At the r2SCAN+D3(BJ) level, Bi2Se2Te in R3m shows a mean atomic volume of 30.8 Å3/atom. In experiments on Bi2Se2Te (R-3m), the volume is 29.43 Å³/atom (diffraction).

According to HSE06, Pd7Sb in Fm-3m has a mean atomic volume of 15.5 Å3/atom.

At the LDA level, Nb1 O6 Pb2 Sc1 in Amm2 shows a mean atomic volume of 13.2 Å3/atom.

At the r²SCAN level, Fe1 Ga1 Ir1 Sc1 in F-43m shows a mean atomic volume of 14.9 Å3/atom.